r²SCAN+U run on orthorhombic CeV2O7 in Cmc2_1 finished: D_calc = 4.89 g cm⁻³, E_hull (compound itself excluded from the hull) = 86 meV/atom
r2SCAN meta-GGA run on L12 Pt3Ag finished: D_calc = 18.42 g cm⁻³, E_hull (compound itself excluded from the hull) = 44 meV/atom, atomization energy per atom = 4.97 eV per atom, density of states at the Fermi level = 0.81 per eV per atom
r2SCAN meta-GGA run on monoclinic HfSeBr2 in C2/m finished: ε∞ (r2SCAN) = 5.06
DFT (PBE) run on double perovskite Ca2CoWO6 finished: atomic volume = 11.8 Å³/atom; vs measured: volume = 11.67 Å³/atom (diffraction)
DFT (PBE) run on tetragonal BaBe2As2 in I4/mmm, no spin finished: calculated minimum direct band gap = 0.25 eV
r2SCAN meta-GGA run on Be11C4N2 in Amm2 finished: atomic volume = 7.0 Å³/atom
HSE06 hybrid DFT run on trigonal NaTaCl6 in P312 finished: calculated minimum direct band gap = 4.11 eV
r²SCAN+rVV10 run on triclinic Bi(OH)F2 in P1 finished: atomic volume = 12.1 Å³/atom
rev-vdW-DF2 run on matlockite-type CaBrF finished: magnetic moment = 0.00 Bohr magnetons per atom
DFT (PBE) run on Ti2B2C in R-3m finished: D_calc = 4.66 g cm⁻³, E_hull (compound itself excluded from the hull) = 3 meV/atom, atomization energy per atom = 7.15 eV per atom, density of states at the Fermi level = 0.11 per eV per atom
DFT (PBE) run on rhombohedral MoBe3 in R-3m finished: bulk modulus = 164 GPa
HSE06+MBD-FI (on r²SCAN+rVV10's structures) run on 1T-Sc2CCl2 in P-3m1, scheme: MBD-FI, parts: layers finished: HSE06+MBD-FI exfoliation energy = 14.5 meV/Å^2
LAK run on CsKP3 in Fmmm finished: formation energy per atom = -0.60 eV per atom
vdW-DF-cx run on tetragonal AgCu2NbSe4 in I-42m finished: formation energy per atom = -0.37 eV per atom
r2SCAN meta-GGA run on monoclinic PtAuF6 in C2/m (remark: the magnetic order is undecided) finished: maximum on-site magnetic moment = 0.61 μ_B, net magnetization = 0.00 T, magnetic energy difference ΔE = E_other − EFM (lowest-energy other order) = -0.4 meV per magnetic atom
r²SCAN+U fit to orders run on orthorhombic RbPdCrF6 in Pnma finished: magnon bandwidth W from a fit to the energies of magnetic configurations = 37 meV, Weiss constant from a fit to ordered spin states = -137 K, Dsw (energy-mapping method) = 247 meV Å²
r2SCAN meta-GGA run on orthorhombic Ta2NbPN in Cmcm finished: D_calc = 12.16 g cm⁻³, atomization energy per atom = 7.05 eV per atom, density of states at the Fermi level = 0.35 per eV per atom
HSEsol run on hexagonal Hg3AsSe4Br in P6_3mc finished: formation energy per atom = -0.34 eV per atom
r2SCAN meta-GGA run on orthorhombic MgIr5Al2B2 in Cmmm finished: magnetic moment = 0.00 Bohr magnetons per atom
r²SCAN+rVV10 run on rhombohedral Ba2PtTe in R-3m finished: D_calc = 6.66 g cm⁻³, E_hull (compound itself excluded from the hull) = 121 meV/atom, atomization energy per atom = 4.63 eV per atom
DFT (PBE) run on tetragonal Ca4YAs3 in I4/mcm finished: atomic volume = 26.6 Å³/atom
HSE06 hybrid DFT run on orthorhombic ordered K0.5Li0.5F in Pna2_1 finished: calculated energy band gap = 8.68 eV
DFT (PBE) run on tetragonal Cs2Ge2SiSe5 in P-42_1m finished: D_calc = 3.69 g cm⁻³, E_hull (compound itself excluded from the hull) = 19 meV/atom, atomization energy per atom = 3.35 eV per atom
r²SCAN+U+rVV10 run on cubic CsCrCl3 in Pm-3m finished: magnetic moment = 0.80 Bohr magnetons per atom
r2SCAN meta-GGA run on tetragonal MgNiO2 in P4/mmm finished: D_calc = 5.24 g cm⁻³, E_hull (compound itself excluded from the hull) = -11 meV/atom, atomization energy per atom = 5.10 eV per atom
r2SCAN meta-GGA run on monoclinic SrPbWO5 in C2/m finished: D_calc = 6.76 g cm⁻³, E_hull (compound itself excluded from the hull) = 91 meV/atom, atomization energy per atom = 5.74 eV per atom
DFT (PBE) run on orthorhombic Sc3Ti3Al2Ge2 in Pmm2 finished: atomic volume = 18.4 Å³/atom
DFT (PBE) run on tetragonal CeFe4B4 in P4_2/n finished: D_calc = 7.25 g cm⁻³, E_hull (compound itself excluded from the hull) = -79 meV/atom, atomization energy per atom = 5.95 eV per atom, density of states at the Fermi level = 0.08 per eV per atom
r²SCAN+U run on ZnMnF4 in P2/c finished: atomic volume = 12.1 Å³/atom
r2SCAN meta-GGA run on orthorhombic Gd2Ni2In in Cmmm finished: magnetic moment = 0.00 Bohr magnetons per atom
r²SCAN+rVV10 run on tetragonal CuMn3Se4 in I-42m (remark: the magnetic order is undecided) finished: magnetic moment = 0.00 Bohr magnetons per atom
HSE06 hybrid DFT run on rhombohedral CuNbCl6 in R3 finished: calculated minimum direct band gap = 1.91 eV